Calculated properties

Mn1 N1 P1 V1 in Cc, #9 by LDA → calculated band gap 0.0 eV
Ga1 O8 P2 Sc1 in P4̄, #81, -2% (001) biaxial strain by HSEsol → calculated band gap 6.8 eV
Al2 B1 In1 P4 in P3m1, #156 by LDA (remark: doubtful: the gap is so narrow that the bands may be crossed or inverted) → calculated band gap 0.1 eV
Ge1 S2 Sb2 Te2, 2D form by HSE06@PBE → calculated band gap 1.3 eV
ordered GaP₀.₄As₀.₄Sb₀.₂ in Imm2, #44 by r2SCAN → calculated band gap 0.9 eV
ordered CdTe₀.₅S₀.₅ in P4̄m2, #115 by PBE0 → calculated band gap 1.9 eV
As1 Ba1 Cu2 P1 in P4mm, #99 by r2SCAN → calculated band gap 0.0 eV
Ag1 Al1 in P6̄m2, #187, -0.8% (0001) biaxial strain by WC → calculated band gap 0.0 eV
As2 Bi1 O10 Sb1 in P1̄, #2, +1% (100) biaxial strain by WC → calculated band gap 0.9 eV
Ba2 O6 Pb1 Ti1 in P4/mmm, #123, P = 15 GPa by PBE → calculated band gap 0.5 eV
Ge2 O8 Si1 W1 in Immm, #71, +2.4% (001) biaxial strain by LDA → calculated band gap 0.0 eV
Pb3CdSSe3 in R3m by HSE06 → calculated band gap 0.9 eV
rhombohedral V₂O₃, +3% shear deformation between [0001] and [11̄00] by LDA → calculated band gap 0.0 eV [expt.: unstrained V2O3 (C2/c): band gap 0.6 eV (at an unstated temperature)]
HfZrO4 in Cmmm, +0.5% biaxial strain in the (001) plane by GLLB-SC → calculated band gap 6.5 eV
ordered Rb₀.₅Li₀.₅F in C2/c, #15, +2% axial strain along [100] at fixed cross-section by PBE → calculated band gap 6.4 eV
SnGeSi6 in Pm by GFN1-xTB (tight binding) → calculated band gap 0.0 eV